formula & space group & functional & remark & result & experiment \\
\hline
ZnMoO4 & P-1 & HSE06 & - & theoretical minimum direct band gap 5.17 eV; theoretical band gap with SOC 5.10 eV & optical gap 3.96 eV (roughly, as the cut-off of a 2 mm thickness, at an unstated temperature, by optical transmission, on a single crystal) \\
orthorhombic Ag$_2$SO$_4$(001) contacted by cubic TiN(100) & - & r2SCAN+rVV10 with HSE06 band edges & this method failed a lab check: a barrier's change between two metals on one substrate & n-type Schottky barrier height 0.868 eV; p-type Schottky barrier height 2.29 eV & - \\
I-42d CuAlSe2(110) on P4/nmm SnO(001) & - & r2SCAN+rVV10 & - & W$_{sep}$ 0.405 J m⁻²; minimum distance across the interface d$_{min}$ 2.57 Å; potential step due to the interface dipole 1.02 eV & - \\
orthorhombic Sr$_2$Ge(001) covered by cubic ZnS(100) & - & r2SCAN+rVV10 & - & W$_{sep}$ 1.48 J m⁻²; minimum distance across the interface d$_{min}$ 2.36 Å; potential step due to the interface dipole 1.82 eV & - \\
cubic Ir(100) covered by tetragonal CrO$_2$(110) & - & r2SCAN+rVV10 & - & W$_{sep}$ 2.70 J m⁻²; minimum distance across the interface d$_{min}$ 1.86 Å; junction contact potential 0.294 eV & - \\
trigonal Tm$_2$O$_2$S(0001) covered by orthorhombic Si$_2$N$_2$O(010), coincidence cell 3 & - & r2SCAN+rVV10 & - & W$_{sep}$ 2.27 J m⁻²; minimum distance across the interface d$_{min}$ 1.65 Å; potential step due to the interface dipole 1.89 eV & - \\
Ni$_2$Si & Pnma & r2SCAN & - & shear modulus G 72 GPa; elastic modulus 194 GPa & Young's modulus 160.88 GPa \\
Sr/Ge(110) interface & - & r2SCAN & - & interfacial energy σ -1.42 J m⁻² & - \\
rhombohedral RbLaO$_2$(10-14) covered by orthorhombic Ti$_3$B$_4$(001), coincidence cell 2 & - & r2SCAN+rVV10 & this method failed a lab check: work of separation & W$_{sep}$ 0.912 J m⁻² & - \\
Au(111) on AlF3(11−20) (rhombohedral trifluoride structure) & - & r2SCAN+rVV10 & this method failed a lab check: a work of adhesion's change between two substrates & W$_{sep}$ 0.250 J m⁻²; adhesion work (no more than twice the surface energy of the metal) 0.255 J m⁻²; contact angle (CA) 142 ° & - \\
P63/mmc Mg(0001) on P-6m2 NbN(10-10), fit 3 & - & r2SCAN+rVV10 & - & W$_{sep}$ 1.84 J m⁻²; minimum distance across the interface d$_{min}$ 2.05 Å; junction contact potential -1.73 eV & - \\
cubic BaSnO$_3$(100) covered by orthorhombic CuSbS$_2$(001) & - & r2SCAN+rVV10 & - & W$_{sep}$ 0.874 J m⁻²; minimum distance across the interface d$_{min}$ 2.11 Å; potential step due to the interface dipole 0.221 eV & - \\
film of cubic BaS(100) on rhombohedral BaGeF$_6$(10-10) & - & r2SCAN+rVV10 with HSE06 band edges & - & barrier height for holes going from BaS to BaGeF$_6$ 5.52 eV; barrier height for electrons going from BaGeF$_6$ to BaS 0.0262 eV & - \\
P63/mmc Sc2O2S(0001) on Pm-3m BaSnO3(100) & - & r2SCAN+rVV10 & - & W$_{sep}$ 1.16 J m⁻²; minimum distance across the interface d$_{min}$ 2.10 Å; potential step due to the interface dipole 0.420 eV & - \\
tetragonal Sr$_2$ZnN$_2$(001) contacted by cubic SrTl(110) & - & r2SCAN+rVV10 with HSE06 band edges & this method failed a lab check: a barrier's change between two metals on one substrate & n-type Schottky barrier height 0.471 eV; p-type Schottky barrier height 1.15 eV & - \\
monoclinic Ba$_2$ZnO$_3$(001) covered by hexagonal Zr(10-11), coincidence cell 3 & - & r2SCAN+rVV10 & this method failed a lab check: work of separation & W$_{sep}$ 1.73 J m⁻² & - \\
cubic Ge(110) covered by C-type Pr$_2$O$_3$(110) & - & r2SCAN+rVV10 & - & W$_{sep}$ 1.51 J m⁻²; minimum distance across the interface d$_{min}$ 1.87 Å; potential step due to the interface dipole -2.73 eV & - \\
hexagonal Mg(0001) covered by hexagonal TiB$_2$(0001) & - & r2SCAN+rVV10 & - & W$_{sep}$ 3.93 J m⁻²; minimum distance across the interface d$_{min}$ 2.40 Å; junction contact potential 2.39 eV & - \\
film of tetragonal BaSrTi$_2$O$_6$(100) [perovskite (110)] on cubic SrF$_2$(110) & - & r2SCAN+rVV10 with HSE06 band edges & - & barrier height for holes going from BaSrTi$_2$O$_6$ to SrF$_2$ 3.07 eV; barrier height for electrons going from SrF$_2$ to BaSrTi$_2$O$_6$ -2.70 eV & - \\
In$_x$Ga$_{1-x}$As (x = 0.5625)/In$_{0.25}$Al$_{0.25}$Ga$_{0.5}$As interface (substrate: InP(001)) & - & HSE06 with spin–orbit coupling & - & barrier height for electrons going from In$_{0.5625}$Ga$_{0.4375}$As to In$_{0.25}$Al$_{0.25}$Ga$_{0.5}$As 0.378 eV; barrier height for holes going from In$_{0.5625}$Ga$_{0.4375}$As to In$_{0.25}$Al$_{0.25}$Ga$_{0.5}$As 0.0656 eV; theoretical band gap of In$_{0.5625}$Ga$_{0.4375}$As 0.601 eV; theoretical band gap of In$_{0.25}$Al$_{0.25}$Ga$_{0.5}$As 1.04 eV & - \\
orthorhombic Hf$_3$AlN(001) covered by fcc Al(111) & - & r2SCAN+rVV10 & - & W$_{sep}$ 2.60 J m⁻²; minimum distance across the interface d$_{min}$ 2.59 Å; junction contact potential 0.151 eV & - \\
HfNI/In2Se3-oct bilayer & - & HSE06 with r2SCAN's spin-orbit shift & unreliable, as it has next to no gap & theoretical band gap of In$_2$Se$_3$-oct 1.50 eV; theoretical band gap of HfNI 1.37 eV & - \\
Sc$_5$In$_2$Si & I4/mcm & r2SCAN & the magnetic order is undecided & maximum magnetic moment on an individual atom 0.19 Bohr magnetons; magnetic polarization J 0.04 T; Fermi-level spin polarization magnitude 12 % & - \\
cubic ZnSe(110) covered by hexagonal PtSb(10-10) & - & r2SCAN+rVV10 & this method failed a lab check: work of separation & W$_{sep}$ 0.534 J m⁻² & - \\
hexagonal AlN(0001)A covered by rhombohedral Y$_2$C(0001) & - & r2SCAN+rVV10 & - & minimum distance across the interface d$_{min}$ 2.25 Å; potential step due to the interface dipole -1.06 eV & - \\
hexagonal Si$_3$N$_4$(0001) covered by rhombohedral Bi$_2$Te$_3$(0001) & - & r2SCAN+rVV10 & - & W$_{sep}$ 0.864 J m⁻²; minimum distance across the interface d$_{min}$ 2.64 Å; potential step due to the interface dipole -1.69 eV & - \\
t-AlF$_3$ & - & r2SCAN & - & volume per atom 12 Å³/atom & volume 11.63 Å³/atom (diffraction) \\
tetragonal Cu$_2$ZnSiTe$_4$(001) contacted by hexagonal Hf(10-11), coincidence cell 2 & - & r2SCAN+rVV10 with HSE06 band edges & this method failed a lab check: a barrier's change between two metals on one substrate & n-type Schottky barrier height 0.777 eV; p-type Schottky barrier height 0.101 eV & - \\
P3121 BaZnO2(10-10) on P21/m PbTi3O7(001) & - & r2SCAN+rVV10 & - & W$_{sep}$ 1.85 J m⁻²; minimum distance across the interface d$_{min}$ 1.80 Å; potential step due to the interface dipole -1.30 eV & - \\
white tin (Sn) & - & r2SCAN & - & shear modulus G 25 GPa; elastic modulus 66 GPa & shear modulus 19 GPa (body-centred tetragonal), Young's modulus 55 GPa (polycrystal, rolled) \\
In$_{0.0625}$Al$_{0.125}$Ga$_{0.8125}$As/Al$_{0.8125}$Ga$_{0.1875}$As$_{0.8125}$P$_{0.1875}$ interface (substrate: GaAs(001)) & - & HSE06 with spin–orbit coupling & - & barrier height for electrons going from In$_{0.0625}$Al$_{0.125}$Ga$_{0.8125}$As to Al$_{0.8125}$Ga$_{0.1875}$As$_{0.8125}$P$_{0.1875}$ 0.0959 eV; barrier height for holes going from In$_{0.0625}$Al$_{0.125}$Ga$_{0.8125}$As to Al$_{0.8125}$Ga$_{0.1875}$As$_{0.8125}$P$_{0.1875}$ 0.491 eV; theoretical band gap of In$_{0.0625}$Al$_{0.125}$Ga$_{0.8125}$As 1.36 eV; theoretical band gap of Al$_{0.8125}$Ga$_{0.1875}$As$_{0.8125}$P$_{0.1875}$ 1.95 eV & - \\
In0.5625Ga0.4375As/AlAs0.25Sb0.75 on In0.5625Ga0.4375As(001) & - & HSE06 with spin–orbit coupling & - & barrier height for holes going from In$_{0.5625}$Ga$_{0.4375}$As to AlAs$_{0.25}$Sb$_{0.75}$ -0.236 eV; theoretical band gap of In$_{0.5625}$Ga$_{0.4375}$As 0.579 eV; theoretical band gap of AlAs$_{0.25}$Sb$_{0.75}$ 1.25 eV & - \\